Computed values

With SevenNet-0 (machine-learned potential), we obtain for YRhAgZn (F$\bar{4}$3m) (remark: without LO-TO splitting) a highest zone-center phonon frequency of 154 cm-1.
Calculations on ZrMo$_3$CN (Imm2) with PBEsol (remark: without LO-TO splitting) yield a highest zone-center phonon frequency of 674 cm-1.
Calculations on NbP$_2$ (C2/m) ((001) biaxial strain, ε = +1%) with BLYP (remark: without LO-TO splitting) yield a highest zone-center phonon frequency of 399 cm-1.
Calculations on W4Nb7Mo (I4/mmm) with SevenNet-l3i5 (machine-learned potential) (remark: without LO-TO splitting) yield a highest zone-center phonon frequency of 199 cm-1.
With HISS, we obtain for MnCo2Al (Fm-3m) (remark: doubtful; without LO-TO splitting) a highest zone-center phonon frequency of 286 cm-1.
With optB86b-vdW, we obtain for BeTe (P-3m1) (remark: without LO-TO splitting) a highest zone-center phonon frequency of 471 cm-1. In experiments on BeTe (F-43m), the highest zone-centre phonon is 461 cm⁻¹ (film, Raman scattering).
With PBEsol, we obtain for NaCl-type MgTe (remark: without LO-TO splitting) a highest zone-center phonon frequency of 158 cm-1. As measured, MgTe (phase not stated) has a zone-centre TO phonon of 235 cm⁻¹ (300 K, Raman spectroscopy).
With PET-OMat-S (machine-learned potential), we obtain for Ba$_2$HfFeO$_6$ (Fm$\bar{3}$m) (remark: without LO-TO splitting) a highest zone-center phonon frequency of 651 cm-1.
Calculations on Hg$_5$S$_3$SeTe (R3m) (using the Cd$_5$S$_3$SeTe cell parameters) with PBEsol (remark: without LO-TO splitting) yield a highest zone-center phonon frequency of 281 cm-1.
Calculations on La3AuN3 (#123) with PET-OMat-S (machine-learned potential) (remark: without LO-TO splitting) yield a highest zone-center phonon frequency of 559 cm-1.
With PBEsol, we obtain for Ti$_6$Ga$_2$As (P$\bar{6}$2m) (remark: without LO-TO splitting) a highest zone-center phonon frequency of 330 cm-1.
With WC, we obtain for RhNiP (F$\bar{4}$3m) (remark: without LO-TO splitting) a highest zone-center phonon frequency of 365 cm-1.